[DFT (r2SCAN)] Zn7S4Se3 [R3m], under biaxial strain of +0.8% in the (0001) plane: computed E_g (direct) = 1.993 eV
[PBE0@PBE] magnesium zinc oxide MgZn5O6 [P31m], under biaxial strain of +1% in the (10-10) plane: computed E_g (direct) = 3.533 eV
[RPBE] ordered Hf0.25Zr0.75O2 [P-4m2]: computed E_g (direct) = 4.238 eV
[hybrid DFT (HSE06)] lead titanium tin oxide PbTi2SnO6 [P4/mmm], external pressure of 4.5 GPa: computed E_g (direct) = 2.242 eV
[GW (G0W0 from PBEsol)] GeSi3 [P-4m2], -1.5% biaxial strain in the (100) plane: computed E_g (direct) = 0.827 eV
[DFT-PBE] cubic KNbO3, -1.2% uniaxial strain parallel to [111]: computed E_g (direct) = 2.121 eV
[HSE06@PBE] ordered Sn0.5Ge0.25Si0.25O2 [Pm], under biaxial strain of +1.5% in the (001) plane: computed E_g (direct) = 3.170 eV
[HSE06@PBE] rubidium silver iodide Rb2AgI3 [P-3m1], lattice parameters set to K2AgI3 values: computed E_g (direct) = 3.715 eV
[HSE06@PBE] beta-Si3N4 [P63/m], started as P63/m: computed E_g (direct) = 5.917 eV [measured: Si3N4 (c (cubic), Fd-3m): band gap 4.8 eV]
[HSE06@PBE] AlBN2 [P-62m]: computed E_g (direct) = 3.961 eV
[DFT-PBEsol] AlPO4 [I-4], +2.4% uniaxial strain parallel to [110]: computed E_g (direct) = 5.678 eV
[HSE06@PBE] hexagonal InGaO3 [P63/mmc], +1.5% uniaxial strain parallel to [0001]: computed E_g (direct) = 3.312 eV [measured: unstrained InGaO3 (β-Ga2O3 type, C2/m): band gap 3.3 eV (approximate)]
[DFT-PBEsol] Pt3SSe5, two-dimensional (2D) nanosheet: computed E_g (direct) = 1.546 eV
[HSE06@PBE] MgZn3S2Se2 [Amm2]: computed E_g (direct) = 2.833 eV
[GW (G0W0 from PBE)] ordered ZrS1.5Se0.5 [P3m1]: computed E_g (direct) = 1.840 eV
[GW (G0W0 from PBE)] K2TaNbO6 [P4mm]: computed E_g (direct) = 3.577 eV
[PBE0@PBE] Rb2TeBr6 [Fm-3m], on the lattice of Rb2TeCl6: computed E_g (direct) = 3.404 eV
[PBE0@PBE] ordered Mg0.25Cd0.25Zn0.5O [P4mm]: computed E_g (direct) = 4.289 eV
[DFT (LDA)] ordered W0.5Mo0.5S2 [P-3m1]: computed E_g (direct) = 1.538 eV [measured: W0.5Mo0.5S2 (alloy, P63/mmc): smallest direct gap 1.86 eV (300 K, A exciton transition energy, exciton binding not added)]
[hybrid DFT (HSE06)] hexagonal K3Sb: computed E_g (direct) = 0.968 eV [measured: band gap 1.1 eV (hexagonal, Na3As type, n-type)]
[optB86b-vdW] In4Ga2P3As3 [Cm], under biaxial strain of -1.5% in the (001) plane: computed E_g (direct) = 0.269 eV
[DFT-PBEsol] CsTlF2 [P4/mmm]: computed E_g (direct) = 3.308 eV
[hybrid DFT (HSE06)] TiSi2C3 [P63mc]: computed E_g (direct) = 1.931 eV
[DFT-PBEsol] lead strontium tin oxide PbSrSn2O6 [P4/mmm]: computed E_g (direct) = 2.275 eV
[GW (G0W0 from PBE)] zinc-blende AlAs [F-43m]: computed E_g (direct) = 2.709 eV [measured: smallest direct gap 3.01 eV (300 K)]
[HSE06@PBE] α-BiNbO4: computed E_g (direct) = 4.578 eV [measured: BiNbO4 (P-1): optical gap 3.36 eV (at an unstated temperature, by diffuse reflectance, on a polycrystal)]
[HSE06@PBE] In3GaAl2N6 [P3m1], +1% biaxial strain in the (10-10) plane: computed E_g (direct) = 1.117 eV
[PW91] MgCd4ZnS6 [P3m1], -1.2% biaxial strain in the (10-10) plane: computed E_g (direct) = 1.368 eV
[DFT (LDA)] ordered PbZrS0.5Se2.5 [Amm2]: computed E_g (direct) = 0.203 eV
[DFT-PBE] cesium gold copper chloride CsAuCuCl3 [Ama2], uniaxial ε_[100] = +1.6%, ε_⊥ = 0: computed E_g (direct) = 1.148 eV
[LAK] ordered Mg0.75Hg0.25S0.25Te0.75 [Pmm2], -1% uniaxial strain parallel to [100]: computed E_g (direct) = 1.765 eV
[DFT-PBEsol] Ta2O5 [Cmmm]: computed E_g (direct) = 2.744 eV [measured: Ta2O5 (Amm2): band gap 4.0 eV (powder, diffuse reflectance)]